Be3Hg2Se3Te2 in No. 8 by DFT-r2SCAN -> me* 0.16 m_0
SrZn3Si in No. 107 by PET-MAD-S 1.6 (machine-learned potential) -> bulk modulus 63 GPa
In3GaP3As in Amm2 by DFT-r2SCAN (remark: without LO-TO splitting) -> maximum zone-center phonon frequency (no LO-TO splitting) 338 cm^-1
CaIn3Al in No. 107, at 2 GPa by DFT-r2SCAN -> computed bandgap 0.00 eV
Co4GaAl3 in Pmmm by LDA (VWN) -> density of states within about 0.4 eV of the Fermi energy 0.539 states/eV per atom
ZrTiW2Si2 in No. 99 by DFT-HSE06 -> computed bandgap 0.00 eV
Zr5Ta in P-62m by HISS (remark: doubtful: the cell is unstable against strain in DFT) -> bulk modulus 116 GPa
Zr2PtH2 in No. 139 by DFT (LDA) (remark: doubtful: it includes the strain energy of another functional's geometry) -> formation enthalpy -0.82 eV atom⁻¹
CdFe2SiP in I4mm by RPA@r2SCAN -> formation enthalpy -0.15 eV atom⁻¹
InGaPAs in No. 160 by DFT-HSE06 -> unit-cell parameter a 4.091 Å, c-axis length 40.27 Å, crystal density 4.956 g/cm³, average nearest-neighbor distance 2.458 Å, minimum first-shell distance around Ga 2.365 Å, maximum first-shell Ga–neighbour separation r_max 2.492 Å
Ti2Mo2S5Se3 in P3m1, +3.38% shear strain between [11-20] and [1-100] by GFN1-xTB (tight binding) -> strain energy per atom 2.631 meV per atom, tangential stress 1.332 GPa
Pt6SnPb5 in No. 155 by DFT-r2SCAN -> crystal density 14.65 g/cm³, average nearest-neighbor distance 2.771 Å, unit-cell parameter a 7.430 Å, c-axis length 16.54 Å, mean separation ⟨d⟩ between tin and its 6 closest neighbors 2.746 Å, mean separation ⟨d⟩ between lead and its 6 closest neighbors 2.854 Å
Ti2GaN in R-3m, at 10 GPa by rev-vdW-DF2 -> volume per atom 12.3 A^3/atom
SrMn2NAs in No. 63 by SevenNet-l3i5 (machine-learned potential) -> GH 34.35 GPa, modulus of elasticity (Hill average) 86.61 GPa, ν_VRH 0.261, longitudinal sound velocity vl (polycrystalline) 4.275 km/s, polycrystalline transverse sound velocity 2.432 km/s, Debye temperature derived from elastic moduli 316.9 K
Ca3SnPb2Te6 in No. 12 by PET-OMat-S (machine-learned potential) -> volume per atom 33.8 A^3/atom
AuAlS2 in No. 166 by r2SCAN+D3(BJ) -> formation enthalpy -0.91 eV atom⁻¹
LaZnAl3 in I-4m2 by DFT-HSE06 -> formation enthalpy -0.45 eV atom⁻¹
Ba2Co2Zn in No. 166 by DFT-r2SCAN -> volume per atom 29.1 A^3/atom
Cu2CaGeTe4 in I-42m, -2.4% biaxial strain in the (100) plane, other dimensions held by GAM -> strain energy per atom 9.104 meV per atom, mean in-plane stress (negative in compression) -1.767 GPa
VMo in No. 74, on the lattice of NbMo by DFT-PBEsol (remark: without LO-TO splitting) -> maximum zone-center phonon frequency (no LO-TO splitting) 211 cm^-1
NbVSe5 in C2 by DFT-PBEsol -> volume per atom 21.1 A^3/atom
macedonite (PbTiO3), +3% biaxial strain in the (100) plane by DFT (LDA) -> volume per atom 12.4 A^3/atom; vs experimental value: unstrained PbTiO3 (P4mm): volume 12.63 Å³/atom (diffraction)
Al2Zr2Zn in No. 139 by DFT-r2SCAN -> density of states within about 0.2 eV of the Fermi energy 0.757 states/eV per atom, Drude ħω_p (rms average over x, y and z) 4.591 eV, unscreened plasma energy in the basal plane 4.981 eV, intraband plasma frequency ωp (E ∥ c) 3.690 eV, directionally averaged resistivity–mean free path product 11.67 10⁻¹⁶ Ω m², resistivity–mean free path product in the basal plane 9.672 10⁻¹⁶ Ω m²
Mg2SiO4 in No. 36 by DFT (LDA) -> volume per atom 8.5 A^3/atom; vs experimental value: Mg2SiO4 (Pnma): volume 10.31 Å³/atom (77 K, diffraction)